Calculated properties

Calculations on VGe (space group P213) with DFT-PBEsol yield a formation energy from the elements of -0.33 eV/atom.
With PET-OMat-S (machine-learned potential), we obtain for Mg6SSe5 (space group C2/m) a formation energy from the elements of -1.26 eV/atom.
With DFT (LDA), we obtain for Cu2ZnSnSeTe3 (space group Cm) (remark: doubtful: it includes the strain energy of another functional's geometry) a formation energy from the elements of -0.20 eV/atom.
Calculations on Ba3Sc4O9 (space group R-3m) with SevenNet-l3i5 (machine-learned potential) yield a formation energy from the elements of -3.22 eV/atom.
Calculations on TaSeTe (space group P3m1) with DFT (LDA) (remark: doubtful: it includes the strain energy of another functional's geometry) yield a formation energy from the elements of -0.54 eV/atom.
Calculations on Sn3PtS7Te (space group R3m) with DFT-PBEsol yield a formation energy from the elements of -0.38 eV/atom.
With r2SCAN+SOC, we obtain for HfTa2Ge2 (space group P4/mbm) (remark: doubtful: it includes the strain energy of another functional's geometry) a formation energy from the elements of -0.47 eV/atom.
Calculations on GaAl2In3P3Sb3 (space group Pmm2) with DFT-r2SCAN yield a formation energy from the elements of -0.33 eV/atom.
Calculations on PbCdSn2S4 (space group Imma) with DFT-HSE06 (remark: doubtful: it includes the strain energy of another functional's geometry) yield a formation energy from the elements of -0.42 eV/atom.
With DFT (LDA), we obtain for Hg2Zn2STe3 (space group Cm) (remark: doubtful: it includes the strain energy of another functional's geometry) a formation energy from the elements of -0.29 eV/atom.
Calculations on MgCdTe2 (space group R3m) with mBEEF (remark: doubtful: it includes the strain energy of another functional's geometry) yield a formation energy from the elements of -0.79 eV/atom.
Calculations on Zr6RuPt2Si6 (space group Immm) with DFT-PBEsol yield a formation energy from the elements of -1.06 eV/atom.
Calculations on Pd3AuSn2Sb6 (space group R-3) with r2SCAN+SOC (remark: doubtful: it includes the strain energy of another functional's geometry) yield a formation energy from the elements of -0.24 eV/atom.
With DFT-HSE06, we obtain for ZrTi6Sn4 (space group R-3m) (remark: doubtful: it includes the strain energy of another functional's geometry) a formation energy from the elements of -0.43 eV/atom.
With DFT-PBEsol, we obtain for Be2Zn2CdSSe4 (space group Imm2) a formation energy from the elements of -0.69 eV/atom.
Calculations on Ru3Ir2NiAl2 (space group P4/mmm) with DFT-PBEsol yield a formation energy from the elements of -0.28 eV/atom.
With r2SCAN+D3(BJ), we obtain for a sheet of Ta2W2S7Se (space group Cm) (1 layer) a formation energy from the elements of -1.01 eV/atom.
With DFT-r2SCAN, we obtain for Ca2Bi2O7 (space group Imma) a formation energy from the elements of -1.89 eV/atom.
With DFT (LDA), we obtain for Ru5Ir4 (space group I4/mmm) (remark: doubtful: it includes the strain energy of another functional's geometry) a formation energy from the elements of 0.01 eV/atom.
Calculations on U2CoPtSn (space group Pmc21) with rVV10 (remark: doubtful) yield a formation energy from the elements of -0.45 eV/atom.
Calculations on Ag2Cu4AsPS8 (space group Pm) with PET-OMat-S (machine-learned potential) yield a formation energy from the elements of -0.21 eV/atom.
With DFT-r2SCAN, we obtain for Fe2In3GaSe8 (space group C2) (remark: doubtful: it includes the strain energy of another functional's geometry) a formation energy from the elements of -0.59 eV/atom.
With MACE-MPA-0+D3(BJ) (machine-learned potential), we obtain for KAg3ZrSe3S (space group R3m) a formation energy from the elements of -0.69 eV/atom.
When CsPbI3 (Pnma) is measured, the formation enthalpy is -538.9 kJ/mol (solution calorimetry in DMSO). Calculations on gamma-CsPbI3 (space group Pnma) with DFT-PBEsol yield a formation energy from the elements of -1.21 eV/atom.
With PET-OMat-S (machine-learned potential), we obtain for Sc2ZrNiAu2Al3 (space group Amm2) a formation energy from the elements of -0.72 eV/atom.
Calculations on HfTiGe2Se8 (space group I-4) with DFT-PBEsol yield a formation energy from the elements of -0.57 eV/atom.
With r2SCAN+D3(BJ)-ATM+SOC, we obtain for HfNbAg (space group P4/nmm) a formation energy from the elements of -0.07 eV/atom.
With DFT-r2SCAN, we obtain for ZrTi3O8 (space group Cm) a formation energy from the elements of -3.44 eV/atom.
Calculations on rubidium hafnium chloride (space group R-3) with PET-OMat-S (machine-learned potential) yield a formation energy from the elements of -2.18 eV/atom.
Calculations on Ca2Ag (space group P-62m) with DFT-PBEsol yield a formation energy from the elements of -0.22 eV/atom.
With DFT-HSE06, we obtain for Ta4Co3IrGe4 (space group R3m) (remark: doubtful: it includes the strain energy of another functional's geometry) a formation energy from the elements of -0.07 eV/atom.
With DFT-PBEsol, we obtain for Pd4Co3NiGe4 (space group I-42m) a formation energy from the elements of -0.40 eV/atom.